SbNiF6 (R-3), at 4.5 GPa | r²SCAN | atomic volume 12.1 Å³ per atom
YAG (Y3Al5O12) (Ia-3d) | r²SCAN | atomic volume 10.8 Å³ per atom; vs measured: volume = 10.83 Å³/atom (diffraction)
Ta8Ru3In (P4/mmm) | MACE-MPA-0 (machine-learned potential) | atomic volume 17.4 Å³ per atom
Zr3Pt2Si4 (C2/m) | revTPSS | atomic volume 16.5 Å³ per atom
SmInTeSe (R3m) | SevenNet-0 (machine-learned potential) | atomic volume 32.6 Å³ per atom
Hf2SnSe6 (C2/m) | rev-vdW-DF2 | atomic volume 26.2 Å³ per atom
ScTiRuIn (P4mm) | PET-MAD-S 1.6 (machine-learned potential) | atomic volume 18.4 Å³ per atom
C8H10BrNO (P-1) | SevenNet-0+D3(BJ) (machine-learned potential) | atomic volume 9.4 Å³ per atom; vs measured: volume = 10.09 Å³/atom (295 K, diffraction)
RuCuAl4 (C2/m), +1.5% uniaxial strain along [100] | r²SCAN | atomic volume 13.9 Å³ per atom
Hf2NbMo3 (R-3m), (0001) biaxial strain, ε = -2% | GGA-PBEsol | atomic volume 17.5 Å³ per atom
TiNb2NiCu6 (P4mm) | r²SCAN | atomic volume 13.2 Å³ per atom
NaGaCr2O8 (C2/m), (100) biaxial strain, ε = +1.2% | r²SCAN | atomic volume 13.3 Å³ per atom